DFT (r2SCAN) predicts that the (11-20) surface of Sr2RhGa [R3m] (10.7 Å film) has a work function φ of 2.84 eV.

DFT (r2SCAN) gives InPd<sub>2</sub>Ce [P6<sub>3</sub>/mmc, #194] a maximum local spin moment of 0.776 μB. When InPd2Ce (P63/mmc) is measured, the ordered moment is 0.11 μB (for Ce, In NMR and NQR in the antiferromagnetic state).

DFT-PBEsol predicts that orthorhombic Ti$_6$V$_6$Mn$_2$Cu [#69] has a volume of 13.7 Å³ per atom.

hybrid DFT (HSE06) gives Ti3Fe5RuSi3 [Imm2] (remark: doubtful: it includes the strain energy of another functional's geometry) a TiFe$_2$Si–TiRu$_2$Si mixing energy (Fm$\bar{3}$m endmembers as reference) of 20.38 meV per atom.

HSE06+D3(BJ) predicts that an As-for-Te substitution (As$_{Te}$) (site 1 of 4) in triclinic HfZr$_2$Se$_2$Te$_4$ [#1] (1 in 16) has a N(E) within ~0.4 eV of E$_F$ of 0.125 states/eV per atom.

DFT (r2SCAN) predicts that the (110) face of cubic Rb$_3$Bi [#225] (9.5 Å film) has a valence band maximum below the vacuum level of 2.63 eV.

optPBE-vdW predicts that a neutral Mn-on-Te antisite defect (Mn$_{Te}$) in rhombohedral MnNiSTe [#160] (28-atom cell) has a N(E) within ~0.4 eV of E$_F$ of 0.562 states/eV per atom, a spin polarization around the Fermi energy of 41.75 %, a total spin magnetic moment of the cell of 29.75 μB and a maximum local spin moment of 4.072 μB.

DFT (r2SCAN) predicts that an In-for-Zr substitution (In$_{Zr}$) in orthorhombic SrZrO$_3$ [#62] (1 in 8) has a total spin magnetic moment of the cell of 1 μB and a maximum local spin moment of 0.122 μB.

DFT (r2SCAN) gives the (110) surface of TiVO4 [C2221] (13.8 Å film) a maximum local spin moment of 1.265 μB.

DFT (r2SCAN) predicts that monoclinic ordered Sn$_{0.1}$Ge$_{0.1}$Si$_{0.8}$ [#8] has a formation enthalpy of 0.05 eV atom⁻¹.

SG4 gives the (001) face of orthorhombic YInO$_3$ [#62] (8.2 Å film) a computed band-gap energy of 2.03 eV. In experiments on bulk YInO3 (P63cm), the band gap is 3.8 eV (powder, diffuse reflectance edge).

GAM predicts that the (11$\bar{2}$0) face of rhombohedral ordered AlP$_{0.4}$As$_{0.2}$Sb$_{0.4}$ [#160] (4.1 Å film) has a valence band maximum below the vacuum level of 5.43 eV.